First-principles data

SevenNet-0 (machine-learned potential) run on InGaNSb [Pmn21] finished: cell volume per atom = 20.7 Å3/atom
DFT-PBEsol run on CrN (chromium mononitride) [I4/mmm, No. 139] finished: cell volume per atom = 8.4 Å3/atom [measured: CrN (Fm-3m): volume = 8.92 Å³/atom (diffraction)]
DFT-PBE run on Mg3Cd2O5 [Immm] finished: cell volume per atom = 11.3 Å3/atom
PET-MAD-S 1.6 (machine-learned potential) run on Pb2ZnS3 [P-3m1, No. 164] finished: cell volume per atom = 22.8 Å3/atom
MEAM (force field) run on PtNi3 [C2/m, No. 12] finished: cell volume per atom = 12.1 Å3/atom
vdW-DF-cx run on Ti2NbN3 [Cmcm] finished: cell volume per atom = 9.9 Å3/atom
DFT-PBEsol run on CuAl2B6 [C2/m, No. 12] finished: cell volume per atom = 8.4 Å3/atom
DFT-PBE run on CuPt-ordered GaP0.5As0.5 finished: cell volume per atom = 22.2 Å3/atom
rev-vdW-DF2 run on 1T-platinum ditelluride finished: cell volume per atom = 25.0 Å3/atom [measured: volume = 24.43 Å³/atom (diffraction)]
DFT-r2SCAN run on WNbCSi [R3m, No. 160] finished: cell volume per atom = 13.6 Å3/atom
DFT-PBEsol run on L12 Pt3Ag [Pm-3m], +1% biaxial strain in the (110) plane finished: cell volume per atom = 15.4 Å3/atom [measured: unstrained Pt3Ag (Pm-3m): volume = 14.83 Å³/atom (diffraction)]
DFT (LDA) run on Bi2Te3-type diindium tritelluride finished: cell volume per atom = 29.3 Å3/atom [measured: In2Te3 (F-43m): volume = 35.18 Å³/atom (diffraction)]
DFT (LDA) run on Pt4AgCuIn2 [P4/mmm, No. 123], -4.5% axial strain in the [110] direction finished: cell volume per atom = 15.2 Å3/atom
DFT-PBE run on Ga4Al3As7 [Cm, No. 8], Cm ordering, 48% unlike pairs finished: cell volume per atom = 23.8 Å3/atom
DFT (LDA) run on CuHgSBr [Pmma, No. 51] finished: cell volume per atom = 22.2 Å3/atom [measured: volume = 23.77 Å³/atom (diffraction)]
PBE+D3(BJ) run on MgSn2ZnO4 [P4mm, No. 99] finished: cell volume per atom = 16.9 Å3/atom
PET-MAD-S 1.6 (machine-learned potential) run on B2 RuAl [Pm-3m], +1.6% uniaxial strain along [001] finished: cell volume per atom = 13.3 Å3/atom [measured: unstrained RuAl (Pm-3m): volume = 13.39 Å³/atom (diffraction)]
DFT-PBEsol run on ordered LaMg1.5Cd2.5 [Amm2, No. 38] finished: cell volume per atom = 25.1 Å3/atom
PET-OMAD-S+D3(BJ) (machine-learned potential) run on CsNaPdI2Br4 [I-4m2, No. 119] finished: cell volume per atom = 30.3 Å3/atom
DFT-PBE run on LaCuMo2O6 [P4/mmm, No. 123] finished: cell volume per atom = 12.4 Å3/atom
PBE+D3(BJ) run on InVP2Cl2 [P-6m2] finished: cell volume per atom = 21.6 Å3/atom
PET-MAD-S 1.6 (machine-learned potential) run on La2PtAu [Amm2] finished: cell volume per atom = 26.3 Å3/atom
DFT (LDA) run on SnPbSeTe [P4/mmm, No. 123] finished: cell volume per atom = 29.0 Å3/atom
MACE-MPA-0 (machine-learned potential) run on NaLaHf2O6 [Amm2], at 2 GPa finished: cell volume per atom = 13.8 Å3/atom